Task: estimate the r2SCAN+rVV10 result for Bi2SbTe6Y (C2/m, #12).
Answer: volumetric mass density 6.71 g/cm3, ΔE vs. competing phases 13 meV/atom and E_coh 3.30 eV atom⁻¹

Task: estimate the r2SCAN result for Lu2O5Zn2 (R-3m, #166).
Answer: E_f -2.67 eV atom⁻¹

Q: What does r2SCAN give for the (301) surface plane of Br2Sr (Pnma, #62)?
A: The surface energy per unit area is 0.17 J m-2.

Task: estimate the r2SCAN result for Ag2O4SiZn (Pc, #7).
Answer: shear modulus 18 GPa and Young's modulus 52 GPa

Task: estimate the r2SCAN result for ZrTi3Cr2Mn6 (P3m1).
Answer: shear modulus 77 GPa and Young's modulus 161 GPa

Q: What does r2SCAN give for BaO6TiY2 (R3, #146)?
A: The E_f is -3.52 eV atom⁻¹.

Q: What does r2SCAN give for the (031) surface plane of CoFeNi4 (Pmmm, #47)?
A: The surface energy per unit area is 2.25 J m-2.

Task: estimate the r2SCAN+U result for Ni2O6RuSc (R3, #146).
Answer: spin-spiral stabilization energy relative to the most stable collinear configuration 0.2 meV per magnetic atom

Task: estimate the r2SCAN result for AlCo2Si2 (P3m1, #156).
Answer: atomic volume 12.0 Å³ per atom

Task: estimate the r2SCAN+D4 result for hexagonal Ge2Sb2Te5 (P-3m1, #164).
Answer: shear modulus 24 GPa and Young's modulus 59 GPa

Task: estimate the r2SCAN+rVV10 result for Ge5Te3 (R-3m, #166).
Answer: atomic volume 26.9 Å³ per atom

Task: estimate the r2SCAN result for FeInMg3N4 (P6_3mc, #186).
Answer: net magnetic moment μ 0.00 μB per atom

Q: What does HSE06 give for Ge3N4 (Imma, #74)?
A: The theoretical direct gap Eg^dir is 2.05 eV and the theoretical band gap with SOC is 2.05 eV.

Q: What does r2SCAN give for HfN4Zn4 (C2/c, #15)?
A: The net magnetic moment μ is 0.00 μB per atom.

Task: estimate the r2SCAN+U result for NaSr2CrF8 (P21/c).
Answer: E_f -3.68 eV atom⁻¹

Task: estimate the r2SCAN+rVV10 result for AgAlMn2Te4 (C2, #5).
Answer: net magnetic moment μ 0.00 μB per atom

Task: estimate the r2SCAN+U result for Fe2Ga2O8V (C2/m, #12).
Answer: volumetric mass density 4.88 g/cm3 and ΔE vs. competing phases 24 meV/atom

Task: estimate the r2SCAN+rVV10 result for Ga(CO3)F (P-1).
Answer: net magnetic moment μ 0.00 μB per atom

Task: estimate the r2SCAN+rVV10 result for tellurantimony (Sb2Te3).
Answer: shear modulus 20 GPa and Young's modulus 50 GPa
In the lab, it shows a shear modulus of 18 GPa (polycrystal, 300 K, resonant ultrasound) and a Young's modulus of 45 GPa (polycrystal, 300 K, resonant ultrasound).

Q: What does r2SCAN give for AuFePd6 (I4_1/amd, #141)?
A: The shear modulus is 53 GPa and the Young's modulus is 145 GPa.

Q: What does r2SCAN+rVV10 give for Se4Zr (P4/mcc, #124)?
A: The volumetric mass density is 5.51 g/cm3, the ΔE vs. competing phases is 81 meV/atom, the E_coh is 4.27 eV atom⁻¹ and the DOS(EF) is 0.12 per eV per atom.

Task: estimate the r2SCAN result for CaNiPd4 (P-6m2, #187).
Answer: net magnetic moment μ 0.00 μB per atom

Q: What does r2SCAN give for Fe8Nb3Zr (P-3m1, #164)?
A: The atomic volume is 14.0 Å³ per atom.

Task: estimate the r2SCAN result for the (010) surface plane of Hf3Se (Cmcm, #63).
Answer: surface energy per unit area 1.38 J m-2

Q: What does r2SCAN give for ScZn2Ga (Pnma)?
A: The volumetric mass density is 6.24 g/cm3, the ΔE vs. competing phases is 66 meV/atom, the E_coh is 2.86 eV atom⁻¹ and the DOS(EF) is 0.29 per eV per atom.

Task: estimate the r2SCAN result for Sc4Si3 (P-31m, #162).
Answer: volumetric mass density 3.29 g/cm3, ΔE vs. competing phases 103 meV/atom, E_coh 5.03 eV atom⁻¹ and DOS(EF) 0.51 per eV per atom

Task: estimate the r2SCAN+U result for CoF7NiSc (P-1, #2).
Answer: atomic volume 12.0 Å³ per atom

Q: What does PBEsol+DMFT at 600 K give for bixbyite Ti2O3 (Ia-3) (double counting: following, bands: pbesol, kelvin: 600)?
A: The proportion of the DMFT states at the poorer bandgap edge belonging to one kind of magnetic ion is 0.00 %.

Task: estimate the r2SCAN result for In3N2Sr2 (Immm, #71).
Answer: volumetric mass density 6.15 g/cm3, ΔE vs. competing phases 37 meV/atom, E_coh 3.44 eV atom⁻¹ and DOS(EF) 0.10 per eV per atom

Task: estimate the r2SCAN result for Cr4Si3 (C2/m, #12) (remark: the magnetic order is undecided).
Answer: net magnetic moment μ 0.04 μB per atom

Q: What does r2SCAN give for Cu2O4Ti (Imma, #74)?
A: The maximum local magnetic moment is 0.81 μB, the μ0M is 0.32 T, the Fermi-level spin polarization magnitude is 100 % and the energy gain of the FM state over the most stable alternative spin configuration is 15 meV per magnetic atom.

Task: estimate the r2SCAN+rVV10 result for CuGe2InP4 (P-42c, #112).
Answer: net magnetic moment μ 0.00 μB per atom